AuH₂KO₂ (space group Pm); PBEsol; volume 13 Å³/atom
rock-salt vanadium nitride; WC; density of states within about 0.2 eV of the Fermi level 0.824 states/eV per atom; mean Fermi velocity 4.490 10⁵ m/s
ordered Sc₀.₈Al₀.₁In₀.₁N (space group P4/m); PBEsol (remark: doubtful); mean electron mass 0.36 m_e
antiperovskite AlNTi₃; PBEsol; volume 14 Å³/atom
KLaO₆Zr₂ (space group Imm2); HSE06@PBE; calculated band gap 5.7 eV
CdCo₃O₄ (space group P3m1); PBE; calculated band gap 0.0 eV
Fe₆Si₆Ti (space group P6/mmm); PBE; energy of formation -0.5 eV/atom
Al₂GaIn₉Se₉Te₃ (space group P31m); PBE+D3(BJ); volume 30 Å³/atom
C₂HfSi (space group Cm), +1.2% shear strain between [001] and [010]; PBEsol (remark: doubtful); mean electron mass 0.73 m_e
NaHTeO4 (space group P21/c); PBE; mean electron mass 0.59 m_e
C₉Si₃Sn₄ (space group P3m1), +0.8% biaxial strain in the (0001) plane; BLYP; density of states within about 0.4 eV of the Fermi level 0.155 states/eV per atom
C₂K₂Pd (space group P-3m1), -2.25% biaxial strain in the (10-10) plane; PBEsol; lattice constant c 5.112 Å; density 3.010 g/cm³; mean distance to the nearest neighbour 2.069 Å; shortest distance from C to its first shell of neighbours 1.263 Å; longest distance from C to its first shell of neighbours 1.263 Å; vs lab value: unstrained C2K2Pd (P-3m1): c = 5.282 Å (298 K, neutron powder diffraction)
zinc-blende aluminum phosphide (space group F-43m), +1.2% uniaxial strain along [110]; r2SCAN; calculated band gap 1.8 eV; vs lab value: unstrained AlP (zincblende, F-43m): band gap 2.45 eV (298 K, indirect)
PbS₂Zn (space group P-6m2), at 0.5 GPa; PBE0@PBE; calculated band gap 2.4 eV
α-germanium nitride; r2SCAN; mean electron mass 0.26 m_e
KNaH2S2 (space group Pm), -0.5% biaxial strain in the (001) plane; PBE; volume 22 Å³/atom
CdZn3S4 (space group P3m1), +2.4% uniaxial strain along [0001]; Stillinger-Weber (force field); volume 21 Å³/atom
FeNiBAs (space group Pm), at 6 GPa; PBEsol; lattice constant a 5.344 Å; lattice constant b 2.909 Å; lattice constant c 5.754 Å; density 7.832 g/cm³; mean distance to the nearest neighbour 2.093 Å
MnTe (space group P63/mmc); optB88-vdW (remark: doubtful: it relaxed to a cell whose proportions differ from the given one's by over 8%); density of states at the Fermi level 0.585 states/eV per atom; mean Fermi velocity 4.487 10⁵ m/s; spin polarisation near the Fermi level 17.84 %; largest spin moment on one atom 4.152 μB; vs lab value: MnTe (NiAs type, P63/mmc): ordered moment 5 μB (for Mn)
Ge₂S₅SbSc (space group P3m1); rev-vdW-DF2; density 4.076 g/cm³; mean distance to the nearest neighbour 2.627 Å; lattice constant a 3.808 Å; lattice constant c 15.32 Å; mean distance from the Sc site to its 6 nearest neighbours 2.620 Å
copper; RPBE; elastic constant C44 70.11 GPa; Poisson's ratio (Hill average) 0.334; longitudinal speed of sound in a polycrystal 4.643 km/s; transverse speed of sound in a polycrystal 2.316 km/s; elastic Debye temperature 333.3 K; vs lab value: C44 75 GPa (cubic, single crystal, 298 K), Poisson's ratio 0.35 (fcc, 293 K), longitudinal speed of sound 4560 m/s, transverse speed of sound 2320 m/s (A1 (fcc)), Debye temperature 315 K (fcc, mean value)
MnSe₃Sn (space group R3), +2% uniaxial strain along [0001]; WC; net moment 0.7 μB/atom
AgAu₂InSn (space group P-6m2); SCAN; density of states within about 0.2 eV of the Fermi level 0.328 states/eV per atom
MnMoN (space group P2/c); PET-OMat-S (machine-learned potential); shear modulus (Hill average) 88.69 GPa; Young's modulus (Hill average) 224.5 GPa; highest zone-centre vibration of the computed cell 602.1 cm⁻¹; energy relative to the I-4m2 order -26.39 meV/atom; Poisson's ratio (Hill average) 0.266; longitudinal speed of sound in a polycrystal 5.812 km/s
GeMg₂O₄Pb (space group Cm); r2SCAN (remark: doubtful: it includes the strain energy of another functional's geometry); energy of formation -2.0 eV/atom
CN₄Ta₂W₃ (space group I4/mmm), on the lattice of Ta2Nb3CN4; PBEsol; density of states within about 0.2 eV of the Fermi level 0.570 states/eV per atom
BeBrI (space group Ima2), -3.6% biaxial strain in the (001) plane, other dimensions held; r2SCAN+D3(BJ); mean distance to the nearest neighbour 2.254 Å; shortest distance from I to its first shell of neighbours 2.400 Å; longest distance from I to its first shell of neighbours 2.400 Å
O₉Pb₃Ti₂Zr (space group P4mm), -0.75% biaxial strain in the (001) plane; PBE; lattice constant a 3.894 Å; lattice constant c 14.29 Å; density 7.299 g/cm³; mean distance to the nearest neighbour 2.034 Å; shortest distance from Zr to its first shell of neighbours 1.932 Å; longest distance from Zr to its first shell of neighbours 2.070 Å
tetragonal rutile tin dioxide, +1% uniaxial strain along [100]; PBEsol; lattice constant c 3.212 Å; density 6.814 g/cm³; mean distance to the nearest neighbour 2.071 Å; shortest distance from O to its first shell of neighbours 2.071 Å; longest distance from O to its first shell of neighbours 2.073 Å; mean transverse strain -0.379 %; vs lab value: unstrained SnO2 (cassiterite, P42/mnm): density 6.99 g/cm³ (gem-quality mineral); unstrained SnO2 (rutile, P42/mnm): a = 4.74, c = 3.188 Å
AlGa₂LuO₆ (space group Cm), at 3 GPa; PBEsol; calculated band gap 2.8 eV
layered perovskite strontium orthotitanate; PBEsol; lattice constant a 3.876 Å; lattice constant c 12.52 Å; density 5.069 g/cm³; mean distance to the nearest neighbour 2.100 Å; vs lab value: a = 3.886, c = 12.592 Å (tetragonal layered perovskite, reference powder diffraction card, X-ray diffraction), density 4.7 g/cm³
Ba₂O₆SnTi (space group P4/mmm), +1% biaxial strain in the (001) plane, other dimensions held; PET-OMat-S (machine-learned potential); energy relative to the unstrained cell 2.888 meV/atom; mean in-plane stress, positive in tension 3.236 GPa